Simulation summary

With PBEsol, we obtain for BaSi2 (space group P6_3mc) an E_f of -0.36 eV atom⁻¹. When BaSi2 (Pnma) is measured, the formation enthalpy is -140 kJ/mol (powder, Knudsen effusion vapour pressures).

With r²SCAN, we obtain for ScTiMn4 (space group F-43m) (remark: doubtful) a lowest ω_opt(Γ) (< 0 if imaginary) of -58.12 cm⁻¹.

Calculations on Cd3Te2Se (space group Cm) with HSE06 yield a crystal density of 5.606 g cm⁻³, a ⟨dNN⟩ of 2.742 Å, a cell parameter a of 22.43 Å, a b of 4.543 Å, a lattice parameter c of 7.859 Å and a conventional unit-cell parameter β of 96.65 degrees.

Calculations on SrIn2S4 (space group I422) with EV93 yield an electron band mass of 0.35 m_e.

With PBEsol, we obtain for CaIr2SiSn (space group I4mm) (remark: without LO-TO splitting) an ω_max(Γ) of 390 cm⁻¹.

With r²SCAN, we obtain for MgCaZn3Se5 (space group Imm2) a crystal density of 4.254 g cm⁻³, a ⟨dNN⟩ of 2.525 Å, a cell parameter a of 4.125 Å, a b of 4.131 Å, a lattice parameter c of 30.03 Å and an average Se-site bond length (4 nearest neighbors) of 2.557 Å.

Calculations on Ta4CuAl3 (space group P3m1) with SevenNet-l3i5 (machine-learned potential) yield a V/N of 16.9 A^3/atom.

Calculations on Ca2NBr (space group R-3m) with PET-OMAD-S (machine-learned potential) yield a modulus of rigidity (Hill average) of 38.79 GPa, a Young's modulus (Voigt–Reuss–Hill average) of 95.04 GPa, an ω_max(Γ) of the simulation cell of 447.4 cm⁻¹, a Poisson's ratio (Hill) of 0.225, a polycrystalline P-wave velocity of 5.470 km/s and a polycrystalline shear wave velocity of 3.258 km/s.